Calculated properties

With GGA-PBEsol, we obtain for Li2BaAsP (#107) an elastic constant C44 of 44.36 GPa, a Poisson's ratio (Hill average) of 0.159, a longitudinal speed of sound in a polycrystal of 4.789 km/s, a transverse speed of sound in a polycrystal of 3.050 km/s and an elastic Debye temperature of 365.6 K.
With r²SCAN, we obtain for LiCaAs (lithium calcium arsenide) (#187) a volume of 21 Å³/atom.
With HSE06+D3(BJ), we obtain for SnPtS4 (P-3m1) a computed band gap of 1.6 eV.
With MACE-MPA-0 (machine-learned potential), we obtain for TiTaSi2 (titanium tantalum silicide) (#71) (remark: without LO-TO splitting) a highest zone-center phonon of 378 cm-1.
With rVV10, we obtain for PtNiSe4 (platinum nickel selenide) (#10) a density of states within about 0.2 eV of the Fermi level of 0.460 states/eV per atom, a shear modulus (Hill average) of 26.97 GPa, a Young's modulus (Hill average) of 70.20 GPa and a Poisson's ratio (Hill average) of 0.301.
Calculations on Hg4SeTe3 (Pmm2) with r²SCAN yield a density of 7.729 g/cm³, a mean distance to the nearest neighbour of 2.767 Å, a lattice constant a of 4.582 Å, a lattice constant b of 9.175 Å, a lattice constant c of 6.459 Å and a mean distance from the Hg site to its 4 nearest neighbours of 2.806 Å.
Calculations on KHI2 (#15) with TASK yield a hole mass (harmonic mean over directions) of 0.840 m_e.
Calculations on Zn4S2SeTe (R3m) with PET-MAD-S 1.6 (machine-learned potential) yield a volume of 22 Å³/atom.
With HSE12, we obtain for Nb2GaP (niobium gallium phosphide) (#166) a computed band gap of 0.0 eV.
As measured, TaSi2 (P6422) has a volume of 14.47 Å³/atom (diffraction). Calculations on tantalum disilicide (#63) with CHGNet 0.3.0 (machine-learned potential) yield a volume of 15 Å³/atom.
As measured, Bi2O3 (monoclinic, P21/c) has a refractive index of 2.45 (at 589 nm, only one index listed). With GGA-PBEsol, we obtain for beta-bismuth sesquioxide a mean electronic relative permittivity of 6.721, a long-wavelength refractive index (mean over directions) of 2.592 and a birefringence (extraordinary less ordinary index) of 0.052.
With optB88-vdW, we obtain for intermetallic La2ZnIn (#25) a density of states within about 0.2 eV of the Fermi level of 0.938 states/eV per atom and a mean Fermi velocity of 2.494 10⁵ m/s.
With GAM, we obtain for CaMgPd2Si2 (P-3m1) a density of states within about 0.2 eV of the Fermi level of 0.416 states/eV per atom.
With HSE, we obtain for InBiS2 (indium bismuth sulfide) (#166) a volume of 26 Å³/atom.
Calculations on CsH2N (#11) with SG4 yield a volume of 18 Å³/atom.
With GGA-PBEsol, we obtain for KRb3H4Po4 (#44) a formation energy of -0.5 eV/atom.
Calculations on Cd3ZnS2Te2 (Pmm2) with r²SCAN (remark: without LO-TO splitting) yield a highest zone-center phonon of 266 cm-1.
With TPSS, we obtain for intermetallic TaNbMo6 (#38) a density of states within about 0.2 eV of the Fermi level of 0.513 states/eV per atom.
With HSE06+D3, we obtain for O1-NiO2 (P-3m1) (+4.5% shear strain between [11-20] and [0001]) a computed smallest direct gap of 2.815 eV, an energy relative to the unstrained cell of 0.344 meV/atom and a shear stress of 0.252 GPa.
With r²SCAN, we obtain for BaCaZnTe3 (barium calcium zinc telluride) (#63) a volume of 34 Å³/atom.
Calculations on Sr2MnO2Cl2 (I4/mmm) (+0.8% uniaxial strain along [001]) with HSE yield a magnetic moment of 0.7 μB/atom.
With r²SCAN, we obtain for intermetallic Ti2NiPt (#99) a formation energy of -0.6 eV/atom.
Calculations on TiZn2Si (P4/mmm) (+1% biaxial strain in the (001) plane) with HSE yield a volume of 14 Å³/atom.
With r2SCAN+SOC, we obtain for Ti3PtN (titanium platinum nitride) (#47) a formation energy of -1.2 eV/atom.
With WC, we obtain for Mo2Si (P4/nmm) a density of states within about 0.2 eV of the Fermi level of 0.761 states/eV per atom.
Calculations on intermetallic Zn2GaAl (#12) with HSE yield a computed band gap of 0.0 eV.
With GFN1-xTB (tight binding), we obtain for In4AsP3 (#221) (ε_[110] = +1%, uniaxial) a volume of 20 Å³/atom.
With r²SCAN, we obtain for intermetallic PdNi2Zn (#123) a formation energy of -0.2 eV/atom.
Calculations on As3BN4 (#215) (cell parameters taken from In3BN4) with PBEsol+SOC yield a computed band gap of 0.0 eV.
With LDA, we obtain for Li2BaSnO4 (lithium barium tin oxide) (#121) (remark: doubtful: it includes the strain energy of another functional's geometry) a formation energy of -2.3 eV/atom.
With r²SCAN, we obtain for HgZnSSe (R3m) (-1.5% biaxial strain in the (0001) plane, other dimensions held) an energy relative to the unstrained cell of 4.590 meV/atom and a mean in-plane stress, positive in tension of -2.079 GPa.
Calculations on intermetallic TaNbMo2 (#123) with rSCAN yield a formation energy of -0.2 eV/atom.